Simulation summary

compound, symmetry, system, functional, remark, result, lab value
SrBa2Cl6, P-62m, -, MACE-MPA-0 (machine-learned potential), -, elastic constant C44 15.65 GPa; highest zone-centre vibration of the computed cell 214.9 cm⁻¹; energy of mixing from BaCl2 and SrCl2 in the P-62m structure -1.755 meV/atom; Poisson's ratio (Hill average) 0.310; longitudinal speed of sound in a polycrystal 3.770 km/s; transverse speed of sound in a polycrystal 1.977 km/s, -
GaGe8Si3, P1, close pair, DFT-PBE, -, lattice constant a 8.016 Å; lattice constant b 8.018 Å; lattice constant c 10.72 Å; shortest distance between the two Ga atoms 2.553 Å, -
Li5Sn2, R-3m, "(0001) surface, 6.6 Å film", DFT-PBE, -, surface energy 0.67 J/m2, -
(001) monoclinic AlGaO3 surface, -, 11.0 Å film, DFT (LDA), -, ionization potential 7.13 eV, -
Al3GaO6, R3, -, PBE+D3(BJ), -, calculated widest gap near the Fermi level 4.803 eV; calculated gap between filled and empty levels 4.803 eV, "Al3GaO6 (alloy, R-3c): band gap 7.88 eV (film, XPS energy-loss onset)"
KTlCl2, P-3m1, "(10-10) surface, 15.0 Å film", PBE+D4, -, electron affinity 2.37 eV, -
H4CdZnO4, P2/m, "two-dimensional (2D) nanosheet, 2 layers", r²SCAN+rVV10, -, calculated band gap 2.68 eV, -
Ga5P2As3, R3m, "silicon-for-arsenic substitution (site 2 of 3), 1 in 12", DFT-PBEsol, -, lattice constant a 3.929 Å; lattice constant c 48.36 Å; mean distance from the doped site to its 4 nearest neighbours 2.375 Å; change in volume per atom -0.224 %, -
(11-20) layered TiLiO2 surface, -, 4.3 Å film, DFT-r2SCAN, -, work function 2.74 eV, -
Ge5Si3, P3m1, "P substituting for Si (site 3 of 3), 1 in 12", DFT-HSE06, "doubtful: the step to a band edge, which was taken from another method's bands, may not hold here", calculated gap between filled and empty levels 0.000 eV, -
(11-20) GaInNAs surface, R3m, 3.7 Å film, DFT (LDA), -, ionization potential 5.62 eV, -
Ga3InTeSe3, P3m1, "phosphorus-for-tellurium substitution, under -0.75% of biaxial strain in the (0001) plane (on the ordered crystal's own axes), 1 in 4", PBE0, -, calculated widest gap near the Fermi level 0.968 eV; calculated gap between filled and empty levels 0.000 eV, -
GaAlSc2O6, Cm, -, DFT-PBE, doubtful: it includes the strain energy of another functional's geometry, formation energy -2.92 eV/atom, -
NbP, I41md, "(110) surface, 4.7 Å film", rSCAN, doubtful: it includes the strain energy of another functional's geometry, surface energy 2.09 J/m2, -
sederholmite (NiSe), -, "(10-10) facet, 6.3 Å film", BLYP, -, calculated band gap 0.00 eV, -
Ti2Zr3HfN6, Cm, "neutral titanium on the zirconium site (site 1 of 3), 36-atom cell, from the pure elements", SevenNet-0 (machine-learned potential), -, formation energy -0.05 eV, -
TiZrPb2O6, P4mm, "niobium-for-zirconium substitution, 1 in 4", DFT-PBE, doubtful: it includes the strain energy of another functional's geometry, substitution energy 2.28 eV, -
(110) SnSiO4 surface, C2221, 5.1 Å film, RPBE, -, electron affinity 5.21 eV, -
SnTl2Cl6, Fm-3m, -, DFT-PBEsol, -, formation energy -1.05 eV/atom, -
halite (NaCl), -, -, GLLB-SC, -, calculated smallest direct gap 9.514 eV, band gap 8.8 eV (cubic)
(0001) Cd3Th surface, P63/mmc, 4.9 Å film, DFT-PBEsol, -, work function 3.96 eV, -
TaAsP, C2/m, -, MACE-MPA-0 (machine-learned potential), -, formation energy -0.55 eV/atom, -
(0001) GaVSb surface, P3112, 9.3 Å film, DFT-PBEsol, -, surface energy 1.20 J/m2, -
Ti2CaSrO6, Fm-3m, -, LAK, doubtful: the cell and its end members may not have kept one structure, energy of mixing from SrTiO3 and CaTiO3 in the Pm-3m structure 3.160 meV/atom, -
BaPSe3, P21/c, "(010) surface, 16.3 Å film", PBE+D3, -, calculated band gap 0.00 eV, -
(10-10) wurtzite InAs surface, P63mc, 3.7 Å film, DFT (LDA), -, electron affinity 3.83 eV, InAs (phase not stated): electron affinity 4.9 eV (vacuum-cleaved surface)
MoWS4, P-6m2, "nitrogen-for-sulfur substitution (next to 3 W), 1 in 16", GFN1-xTB (tight binding), -, calculated widest gap near the Fermi level 0.223 eV; calculated gap between filled and empty levels 0.000 eV, "undoped MoWS4 (alloy, P63/mmc): band gap 1.4 eV (photoluminescence at ambient conditions)"
(100) Ga3PAs2 surface, Imm2, 5.9 Å film, DFT-PBE, -, electron affinity 4.77 eV, -
(10-10) Al5Nb surface, P6322, 4.3 Å film, DFT-r2SCAN, -, work function 4.19 eV, -
VPBr, P3m1, "two-dimensional (2D) nanosheet, 2 layers", DFT (LDA), doubtful, work function 5.21 eV, -
H2NiO2, P-3m1, "neutral missing oxygen atom, 45-atom cell", rev-vdW-DF2, -, net spin moment of the cell 18 μB; largest spin moment on one atom 1.596 μB, -
WSeTe, P-3m1, "sheet, 1 layer", PBE+D3(BJ), -, mean distance to the nearest neighbour 2.604 Å; height between the outermost atoms 3.513 Å; lattice constant a 3.390 Å, -